First-principles data

tetragonal PtS (platinum monosulfide) [P4<sub>2</sub>/mmc]
functional: GFN1-xTB (tight binding)
remark: doubtful: it relaxed to a cell whose proportions differ from the given one's by over 8%
average volume per atom: 18.6 A^3/atom
lab value: volume = 18.36 Å³/atom (diffraction)

orthorhombic Sn<sub>3</sub>SiO<sub>8</sub> [Pmmm], +2% biaxial strain parallel to (010), zero out-of-plane strain
functional: HSEsol
calculated band-gap energy: 1.99 eV

rhombohedral AlGaO<sub>3</sub> [R32]
functional: PBE0@PBE
calculated min. direct gap: 6.318 eV
lab value: AlGaO3 (alloy, R-3c): band gap = 6.45 eV (film, XPS energy-loss onset)

tetragonal CaAgCoAs<sub>2</sub> [I-4m2]
functional: DFT-PBE
near-Fermi-level density of states (DOS, window half-width ≈ 0.4 eV): 0.686 states/eV per atom
highest spin magnetic moment among all atomic sites: 1.259 μ_B

monoclinic InGaP<sub>2</sub> [Cm]
functional: DFT (LDA)
calculated band-gap energy: 0.53 eV
lab value: Ga0.5In0.5P (alloy, F-43m): band gap = 1.9 eV (298 K, direct, random alloy (disordered Ga/In))

In2GaN2Sb [P3m1]
functional: PET-OMAD-S (machine-learned potential)
elastic stiffness constant C<sub>11</sub>: 135.2 GPa
elastic stiffness constant C<sub>12</sub>: 69.84 GPa
elastic stiffness constant C<sub>13</sub>: 30.07 GPa
elastic stiffness constant C<sub>33</sub>: 89.72 GPa
elastic stiffness constant C<sub>44</sub>: -19.83 GPa

Na2Au2TeSe [P4mm], at 1 GPa
functional: PET-MAD-S 1.6 (machine-learned potential)
remark: without LO-TO splitting
ω<sub>max</sub>(Γ): 173 cm^-1

tetragonal ZrTiN<sub>2</sub> [P4/mmm]
functional: revTPSS
remark: doubtful: it includes the strain energy of another functional's geometry
energy relative to the C2/m phase: 17.45 meV per atom

hexagonal Hf<sub>2</sub>CS [P6<sub>3</sub>/mmc], lattice parameters set to Ti<sub>2</sub>CS values
functional: DFT-PBEsol
near-Fermi-level density of states (DOS, window half-width ≈ 0.2 eV): 0.133 states/eV per atom

hexagonal SiGe<sub>3</sub> [P-6m2]
functional: GFN1-xTB (tight binding)
softest optical mode frequency at q = 0 (negative if unstable): 44.49 cm^-1

SnMoS4 [P-6m2]
functional: PBE+D3(BJ)
remark: without LO-TO splitting
ω<sub>max</sub>(Γ): 426 cm^-1

rhombohedral MgFeO<sub>2</sub> [R-3m], under uniaxial strain of +2% in the [1-100] direction
functional: DFT-PBE
mean transverse normal strain: -0.531 %

tetragonal Mn<sub>2</sub>As (dimanganese arsenide) [P4/nmm], AFM, alternating (110) planes
functional: DFT-PBE
calculated band-gap energy: 0.00 eV

hexagonal Y<sub>2</sub>GaAlO<sub>6</sub> [P-6m2], lattice parameters set to Sc<sub>2</sub>GaAlO<sub>6</sub> values
functional: HSEsol
calculated band-gap energy: 5.25 eV

3R-tungsten disulphide, at p = 3 GPa
functional: PBE+D3(BJ)
average volume per atom: 16.6 A^3/atom
lab value: WS2 (R3m) at ambient pressure: volume = 17.74 Å³/atom (diffraction)

rhombohedral iron trifluoride
functional: DFT-r2SCAN
remark: not the ground state
lattice constant a: 5.020 angstrom
unit-cell edge length c: 13.46 angstrom
mass density: 3.826 g cm⁻³
average nearest-neighbor distance: 1.936 angstrom
lab value: a = 5.196, c = 13.33 Å (VF3 type), density = 3.52 g/cm³ (D0_12)

hexagonal Al<sub>2</sub>SeS [P-6m2], lattice parameters set to Ga<sub>2</sub>SeS values
functional: DFT (LDA)
calculated band-gap energy: 0.84 eV

trigonal Sc<sub>2</sub>InN<sub>3</sub> [P-3m1], lattice parameters set to Sc<sub>2</sub>GaN<sub>3</sub> values
functional: DFT-PBEsol
remark: without LO-TO splitting
ω<sub>max</sub>(Γ): 687 cm^-1

tetragonal Hf<sub>2</sub>GeSiO<sub>8</sub> [I-4], at p = 3 GPa
functional: PBE0@PBE
calculated band-gap energy: 7.39 eV

tetragonal Nb<sub>5</sub>Si<sub>3</sub> (pentaniobium trisilicide) [I4/mcm], lattice parameters set to Nb<sub>5</sub>Ge<sub>3</sub> values
functional: LDA (VWN)
near-Fermi-level density of states (DOS, window half-width ≈ 0.4 eV): 0.456 states/eV per atom

Bi3AsO7 [P-1]
functional: DFT-PBE
directional harmonic mean hole mass ⟨1/m<sub>h</sub>*⟩⁻¹: 1.912 mₑ

cubic VNi<sub>2</sub>Si [Fm-3m]
functional: SevenNet-l3i5 (machine-learned potential)
average volume per atom: 11.6 A^3/atom

hexagonal TaN (tantalum mononitride) [P6<sub>3</sub>/mmc]
functional: DFT-PBE
near-Fermi-level density of states (DOS, window half-width ≈ 0.2 eV): 0.263 states/eV per atom

WNi [P4/mmm], -0.8% biaxial strain in the (001) plane
functional: DFT-PBEsol
softest optical mode frequency at q = 0 (negative if unstable): 175.0 cm^-1